Simulation summary

cubic Na2MoO4 [Fd-3m], uniaxially strained by +1% along [001]
functional: PBEsol
static dielectric constant: 6.5
observed: unstrained Na2MoO4 (Fd-3m): static permittivity = 4.1 (ceramic, microwave, 13.394 GHz)

kalsilite KAlSiO4 [P31c], biaxially strained by -3% in the (0001) plane
functional: AM05
electron effective mass: 0.48 electron masses

hexagonal SrIn2P2 [P63/mmc], uniaxially strained by -3% along [0001]
functional: MACE-MPA-0 (machine-learned potential)
volume: 26.5 Å³ per atom
observed: unstrained SrIn2P2 (P63/mmc): volume = 25.86 Å³/atom (90 K, diffraction)

Al4PNS3 [P-6m2]
functional: PBE
remark: doubtful
density of states within about 0.2 eV of the Fermi level: 0.152 states/eV per atom

NbMo2WS8 [P-6m2]
functional: vdW-DF-cx
volume: 17.9 Å³ per atom

tetragonal Fe9Co3O16 [P-4m2]
functional: PBE+U
formation energy: -1.64 eV per atom

monoclinic InAlPAs [Pm], uniaxially strained by -1.5% along [010]
functional: PET-OMAD-S+D3(BJ) (machine-learned potential)
volume: 23.2 Å³ per atom

tetragonal NbZr2CN2 [I4mm]
functional: PBE
resistivity times mean free path, ρλ (along c): 22.76 10⁻¹⁶ Ω m²

cubic NbAg [Pm-3m]
functional: LDA (VWN)
remark: doubtful: it includes the strain energy of another functional's geometry
energy relative to the Cmmm structure: 299.7 meV/atom

anti-CdI2-type Ta2C
functional: PBEsol
volume: 13.6 Å³ per atom
observed: volume = 13.77 Å³/atom (293 K, diffraction)

triclinic MgZrS3 [P1]
functional: r2SCAN
electron effective mass: 0.64 electron masses

monoclinic Nb2W2Se7Te [Cm], +3% biaxial strain parallel to (100), zero out-of-plane strain
functional: GFN1-xTB (tight binding)
density of states within about 0.4 eV of the Fermi level: 0.561 states/eV per atom
energy relative to the unstrained cell: 13.24 meV/atom
mean in-plane stress, positive in tension: 3.465 GPa

w-BN
functional: MACE-MPA-0+D3(BJ) (machine-learned potential)
volume: 5.8 Å³ per atom
observed: BN (F-43m): volume = 5.91 Å³/atom (diffraction)

orthorhombic LaAlO3 [Imma]
functional: PET-OMAD-S+D3(BJ) (machine-learned potential)
volume: 10.7 Å³ per atom
observed: LaAlO3 (Pm-3m): volume = 11.11 Å³/atom (diffraction)

Sr2TiRuO6 [P4/mmm], +3% biaxial strain in the (001) plane
functional: PBE
lattice constant a: 5.783 Å
lattice constant c: 3.829 Å
density: 5.449 g/cm³
mean distance to the nearest neighbour: 2.136 Å
shortest distance from Ru to its first shell of neighbours: 1.915 Å
longest distance from Ru to its first shell of neighbours: 2.063 Å

tetragonal Ba2FeNbO6 [P4/mmm]
functional: LDA
volume: 12.7 Å³ per atom

monoclinic HfPtSe4 [P2/m], biaxially strained by +2.4% in the (100) plane
functional: SevenNet-0+D3(BJ) (machine-learned potential)
volume: 22.1 Å³ per atom

hexagonal Y2InGaO6 [P-6m2], external pressure of 4 GPa
functional: HSEsol
calculated band gap: 3.95 eV

hexagonal TaP [P-6m2], using the MoP cell parameters
functional: PBEsol
remark: without LO-TO splitting
highest zone-center phonon: 428 cm⁻¹
observed: unstrained TaP (I41md): highest zone-centre phonon = 411 cm⁻¹ (single crystal, Raman at room temperature)

CoCrS2Cl2, sheet
functional: optB88-vdW
remark: doubtful
work function: 6.30 eV

LaYH2O4 [Pm]
functional: r2SCAN
hole mass (harmonic mean over directions): 2.214 m_e

hexagonal LaPt5 [P6/mmm], +5.4% shear, axes [1-100] and [11-20]
functional: rSCAN
remark: doubtful
density of states within about 0.2 eV of the Fermi level: 0.691 states/eV per atom

monoclinic Ni3Sn2Bi2 [C2/m], +4.5% biaxial strain parallel to (001), zero out-of-plane strain
functional: PET-OMAD-S (machine-learned potential)
energy relative to the unstrained cell: 40.79 meV/atom
mean in-plane stress, positive in tension: 6.719 GPa

rhombohedral ordered Si0.5Ge0.5 [R3m], +1% biaxial strain parallel to (11-20), zero out-of-plane strain
functional: PET-OMat-S (machine-learned potential)
energy relative to the unstrained cell: 2.364 meV/atom
mean in-plane stress, positive in tension: 1.724 GPa